DFT results

[r2SCAN+U] LiMn2GeO6 [P-1]: V/N = 10.3 Å³ per atom
[r2SCAN] NaPaF6 [Fm-3m]: V/N = 20.9 Å³ per atom
[r2SCAN] YBC [Cmcm]: V/N = 13.0 Å³ per atom
[r2SCAN+U] BaLa2Cr2TiO9 [P-3m1]: V/N = 12.0 Å³ per atom
[r2SCAN+rVV10] ZrSnS4 [P2/m]: V/N = 23.1 Å³ per atom
[r2SCAN] BaRuO3 [P63/mmc], no spin: V/N = 14.4 Å³ per atom; vs measured: BaRuO3 (R-3m): volume 13.78 Å³/atom (diffraction)
[r2SCAN] Cs2Pb2S3 [Cm]: V/N = 38.5 Å³ per atom
[r2SCAN] CoNi5 [C2/m]: V/N = 10.5 Å³ per atom
[r2SCAN+rVV10] ordered ThSe1.5S0.5 [P2_1]: V/N = 28.4 Å³ per atom
[r2SCAN] Li4NiFe3O8 [C2]: V/N = 8.7 Å³ per atom
[r2SCAN+rVV10] As2O2Cl6 [C2/m]: V/N = 25.4 Å³ per atom
[r2SCAN+U] BaMn5O6 [C2]: V/N = 14.6 Å³ per atom
[r2SCAN] Ba7CaYFe [R-3m]: V/N = 54.1 Å³ per atom
[r2SCAN] Ni3SnSi2 [Cmc2_1]: V/N = 13.8 Å³ per atom
[r2SCAN+U] K3NiSiO5 [P1]: V/N = 17.7 Å³ per atom
[r2SCAN] Pd2GaSn [Pmc21]: V/N = 17.7 Å³ per atom
[r2SCAN] perovskite-type LaRh3B: V/N = 15.4 Å³ per atom; vs measured: volume 15.27 Å³/atom (diffraction)
[r2SCAN+rVV10] 3R-molybdenum(IV) telluride: V/N = 25.8 Å³ per atom; vs measured: MoTe2 (P63/mmc): volume 24.96 Å³/atom (diffraction)
[r2SCAN+rVV10] Lu3(PO4)F6 [C222]: V/N = 12.7 Å³ per atom
[r2SCAN+rVV10] tetragonal copper cadmium germanium selenide: V/N = 22.8 Å³ per atom
[PBE] NbNiGa [F-43m]: V/N = 15.9 Å³ per atom
[r2SCAN+rVV10] K6LaSb3 [Cmc21]: V/N = 41.3 Å³ per atom
[r2SCAN+rVV10] CsH [Pm-3m]: V/N = 26.6 Å³ per atom; vs measured: CsH (Fm-3m): volume 32.40 Å³/atom (diffraction)
[r2SCAN+rVV10] ordered Cs1.5Rb0.5O [P-3m1]: V/N = 31.7 Å³ per atom